Formula  Symmetry  observed  Functional  Remark  E_form [eV/atom]
Pt3Mo2Mg  P4/mmm, tetragonal  -  MS-B86bl  -  -0.5
Nb2B3  Imm2, orthorhombic  -  GGA-PBEsol  -  -0.6
AlZr2Mg2  I4/mmm, tetragonal  -  MACE-MPA-0 (machine-learned potential)  -  -0.2
SnMoTi6  Pm-3, cubic  -  r2SCAN meta-GGA  -  -0.1
Co2Al2GaSi  Imma  -  MACE-MPA-0 (machine-learned potential)  -  -0.4
ZnHgCdS3  Imm2, orthorhombic  -  DFT-LDA  -  -0.6
MgZn5S6  C2/m, monoclinic  -  GGA-PBEsol  -  -0.7
TlNa2KBr4  P2/m, monoclinic  -  PBEsol+D3  -  -1.8
AlSc2N3  P2/m, monoclinic  -  GGA-PBEsol  -  -1.7
KTlPdClBr3  Pm  -  GGA-PBEsol  -  -1.0
Li3AsO4  I-42m  Li3AsO4 (Pmn21): formation enthalpy = -1702 kJ/mol (298 K, Barin's thermochemical tables)  GAM  -  -1.8
PtLaGeN  P4/nmm, tetragonal  -  HSE06 hybrid DFT  -  -1.0
Ag2Ti  Cmcm, orthorhombic  -  OFR2  not the ground state; doubtful: it includes the strain energy of another functional's geometry  0.0
Co2ZrP2  I4/mmm, tetragonal  -  DFT-LDA  doubtful: it includes the strain energy of another functional's geometry  -1.0
GaPt2Ag4Ge  P-6m2, hexagonal  -  r2SCAN meta-GGA  -  -0.1
PbGa2BaO6  R-3, rhombohedral  -  HSE06 hybrid DFT  -  -1.8
Co3Ni  Pm-3m, cubic  -  OFR2  -  0.0
CoRh2Pt  I-4m2  -  GGA-PBEsol  -  0.0
Ga5AlAs4Bi2  P3m1, trigonal  -  GGA-PBEsol  -  -0.1
HfAuNiCu  Pmmm  -  MS-PBEl  -  -0.2
Ga2Cu2CaSr  P-3m1, trigonal  -  vdW-DF3-opt1  -  -0.3
Ge3C  R-3m, rhombohedral  -  HSE06 hybrid DFT  -  0.6
W5Ti3  P-4m2  -  r2SCAN+SOC  -  0.1
FePtCo  Imm2, orthorhombic  -  DFT-LDA  doubtful: it includes the strain energy of another functional's geometry  0.0
Zn4MgS5  I-4m2, tetragonal  -  GGA-PBEsol  -  -0.9
YSc2  I4/mmm, tetragonal  -  OFR2  -  0.1
WPtRu  P4/nmm  -  GAM  -  0.0
Ca4S3Se  Pm-3m, cubic  -  GGA-PBEsol  -  -2.2
LaCo2Ga2  I4/mmm  -  MACE-MPA-0 (machine-learned potential)  -  -0.4
In2B2P3As  P-4m2  -  GGA-PBEsol  -  0.1
GaAlTi10  C2/m, monoclinic  -  PET-OMat-S (machine-learned potential)  -  -0.2
AlMoSb  I4mm, tetragonal  -  RPA@r2SCAN  -  -0.2